Benchmark for GdCu2Ge2 (I4/mmm)

Lattice constant c
- calculated, PBEsol: 10.15 Å
- expt.: 10.233 Å (single crystal, single-crystal X-ray diffraction)
- expt.: 10.248 Å (CeAl2Ga2 type)

Plasma energy
- calculated, r²SCAN: 4.51 eV
- expt.: 3.36 eV (in the basal plane, 13 K, Drude-Lorentz fit of reflectivity)

Lattice constant a
- calculated, PBEsol: 4.03 Å
- expt.: 4.059 Å (single crystal, single-crystal X-ray diffraction)
- expt.: 4.057 Å (CeAl2Ga2 type)